Computed values

Calculations on Sb(SH)S (space group Pnma) (compare: mixture) with RPBE yield a band gap in RPBE of 2.04 eV.
With G0W0@HSE06 with spin-orbit coupling, we obtain for GeAs₄Te₇ (space group P3̄m1) (start: HSE06) a margin of the class by G0W0 of 0.09 eV and an inversion energy by G0W0 (negative if inverted) of 0.09 eV.
Calculations on La₂PbH₂ (space group I4/mmm) with r²SCAN yield a density of 7.73 g/cm³, an energy above competing phases of -37 meV/atom, a cohesive energy of 3.88 eV/atom and a states at Fermi level of 0.13 per eV per atom.
Calculations on TaVAl (space group Imma) with r²SCAN yield a density of 9.29 g/cm³, an energy above competing phases of 43 meV/atom, a cohesive energy of 5.66 eV/atom and a states at Fermi level of 0.65 per eV per atom.
Calculations on Ba₂Ag₂VF₁₂ (space group P1̄) with r2SCAN+U yield a density of 5.05 g/cm³ and an energy above competing phases of 23 meV/atom.
With G0W0 with the Wannier-Mott model (from r2SCAN), we obtain for CaB2C6 (space group Fmm2) (remark: with the binding by the Wannier-Mott model) a calculated optical gap by G0W0 and the Bethe-Salpeter equation of 1.02 eV and an energy of the lowest direct exciton by G0W0 and the Bethe-Salpeter equation of 1.02 eV.
With r²SCAN, we obtain for Ca₈As₅Br (space group I4̄) a density of 3.57 g/cm³, an energy above competing phases of -5 meV/atom and a cohesive energy of 3.81 eV/atom.
With r2SCAN+rVV10, we obtain for Ag₂HgSnSe₂S₂ (space group C2) a net magnetic moment of 0.0 μB per atom.
Calculations on TiTaAlC (space group P3̄m1) with PBEsol+DMFT at 600 K with a fixed double counting, paramagnetic yield a paramagnet's gap by DMFT of 0.0 eV, a mass enhancement by DMFT of 1.05, an electronic heat capacity coefficient γ by DMFT, per formula unit of 2.5 mJ/(mol K²), a largest instantaneous local moment along one axis by DMFT of 1.56 μB and a paramagnet's largest lasting local moment along one axis by DMFT of 0.00 μB.
Calculations on LiBe₄Al (space group F4̄3m) with r²SCAN yield a calculated band gap of 0.0 eV.
Calculations on the (011̄5) surface plane of BiNi₄O₈ (space group R3̄m) with r²SCAN yield a surface energy of 0.6 J/m².
With HSE06+D3, we obtain for C₂₀H₄B₂F₁₀ (space group P1̄) a net magnetic moment of 0.0 μB per atom.
Calculations on the (0001) surface plane of Mn₃Pt (space group P6₃/mmc) with r²SCAN yield a surface energy of 1.6 J/m².
Calculations on Sc₃Ni₂Si₃ (space group Cmcm) with r²SCAN yield a density of 4.47 g/cm³, an energy above competing phases of -3 meV/atom, a cohesive energy of 5.33 eV/atom and a states at Fermi level of 0.31 per eV per atom.
Measurements on LiMn2O4 (Fd-3m) find a volume of 10.00 Å³/atom (diffraction). With r²SCAN, we obtain for LiMn₂O₄ (space group I4₁/amd) a volume of 10 Å³ per atom.
Calculations on CuMn₂O₆ (space group Pnnm) (double counting: following, bands: r2scan, kelvin: 600) with r2SCAN+DMFT at 600 K yield a magnetic ions' share of the states at the poorer edge of the gap by DMFT, taken as 0 if there is no gap or a wide band sets it of 0.00 %.
Calculations on MnRh2O4 (space group Fd-3m) with the RPA on formation and cohesion (on r2SCAN's orbitals) (remark: from α-Mn and O2 molecules) yield a formation energy by the RPA of -1.222 eV per atom.
With r²SCAN, we obtain for Hf₆O (space group R3̄) a formation energy of -0.9 eV per atom.
With r2SCAN for the defects, against the other code's G0W0 band edges, we obtain for Zr₃GeO₈ (space group I4̄2m) a p-type doping limit above G0W0's valence-band top of 1.88 eV and a n-type doping limit below G0W0's conduction-band bottom of 1.40 eV.
With r2SCAN+U, we obtain for Fe10O11 (space group P-1) a formation energy of -1.5 eV per atom.
With GGA-PBEsol, we obtain for NbCoB₂ (space group Pnma) a density of 7.68 g/cm³, an energy above competing phases of 13 meV/atom and a states at Fermi level of 0.42 per eV per atom.
Experimentally, BiS2 (C2/m) has a band gap of 1.1 eV (monoclinic high-pressure phase, powder, UV-Vis-NIR spectroscopy). With HSE, we obtain for BiS2 (space group C2/m) a calculated band gap of 1.6 eV.
Experiment gives SiAs2 (Pbam) a density of 4.3 g/cm³. With r2SCAN+rVV10, we obtain for orthorhombic SiAs₂ a density of 4.23 g/cm³, an energy above competing phases of -29 meV/atom and a cohesive energy of 3.75 eV/atom.
With r2SCAN+U, we obtain for PdCrSbO₆ (space group P4₂nm) a density of 6.47 g/cm³ and an energy above competing phases of 7 meV/atom.